DFT results

Compound	Space group	System	Method	Remark	Result	measured
Tl3TaS4	I-43m	structure relaxed with r2SCAN+rVV10	QSGW	-	calculated minimum direct band gap 4.05 eV	band gap 2.6 eV
Bi3O4Cl	C2/c	-	vdW-DF3-opt2	-	calculated bandgap 2.2 eV	band gap 3.16 eV (powder, optical absorption edge)
rhombohedral B4C	-	-	rVV10	-	ΔH_f 0.0 eV/atom	formation enthalpy -71 kJ/mol (298 K)
Cs3Cu2I5	Pnma	-	MS2	-	ΔH_f -1.0 eV/atom	-
NaH3Se2O6	P21/c	-	optB86b-vdW	-	cell volume per atom 12 A^3/atom	-
scheelite-type PbMoO4	-	r²SCAN-relaxed geometry	CAM-B3LYP	-	calculated minimum direct band gap 6.78 eV	-
monoclinic CuO	C2/c	-	PBE	-	Cu spin moment 0.00 μ_B	ordered moment 0.6 μB (for Cu, approximate)
D022 VPt3	I4/mmm	-	BEEF-vdW	-	cell volume per atom 15 A^3/atom	volume 14.58 Å³/atom (diffraction)
Hf2SnC MAX phase	P63/mmc	-	r2SCAN	-	E_coh 6.77 eV/atom	-
CsPbI2Br	Pnma	-	LDA	-	calculated bandgap 1.6 eV	-
elpasolite Cs2AgInCl6	-	-	HSE06+D3	-	calculated bandgap 2.5 eV	-
Be3Al2Si6O18	P6/mcc	-	RPBE	-	bulk modulus 161 GPa	bulk modulus 176.57 GPa (beryl, single crystal, 298 K, adiabatic, sample of density 2.724 g/cm3, Hill average from single-crystal elastic constants, ultrasonic pulse)
LiNiPO4	Pnma	-	revPBE+D3	D3 may have made this false; the highest of several in any direction	ν_LO(Γ) 1126 cm-1	-
TlInP2Se6	P-1	on the r2SCAN+rVV10 structure	HSE06 with spin-orbit coupling	-	calculated bandgap 2.1 eV	-
scheelite SrWO4	-	-	PBE0	the highest polar mode's	ν_TO(Γ) 818 cm-1	-
cubic Laves phase LuAl2	Fd-3m	-	r2SCANh	-	ΔH_f -0.6 eV/atom	-
B1 CdO	-	-	revPBE	-	lattice parameter a 4.808 angstrom	a = 4.698 Å (cubic)
Pd3Pb	Pm-3m	-	r2SCAN	-	ΔH_f -0.3 eV/atom	formation enthalpy -118.4 kJ/mol (high-temperature direct synthesis calorimetry)
LiBaB9O15	R-3c	r²SCAN-relaxed geometry	r2SCANh	-	calculated bandgap 7.1 eV	-
monoclinic GaTe	C2/m	-	HSE06	-	lattice parameter a 18.745 angstrom; unit-cell edge length b 4.110 angstrom; lattice parameter c 11.027 angstrom; angle between the a and c axes 109.32 deg	a = 17.404, b = 4.077, c = 10.456 Å (on the paper's own axes)
perovskite NaOsO3	-	-	LAK	-	bulk modulus 172 GPa	bulk modulus 152 GPa (orthorhombic perovskite, synchrotron XRD compression to 41 GPa)
orthorhombic perovskite BaZrS3	-	-	B3LYP	-	ΔH_f -2.1 eV/atom	-
CoPS3	C2/m	-	r2SCAN+D3	D3 may have made this false	Co spin moment 2.44 μ_B	ordered moment 3.36 μB (monoclinic layered, single crystal, for Co, 4 K, single-crystal neutron diffraction)
KV4O10	Cmcm	-	HSE06	-	V spin moment 0.39 μ_B	-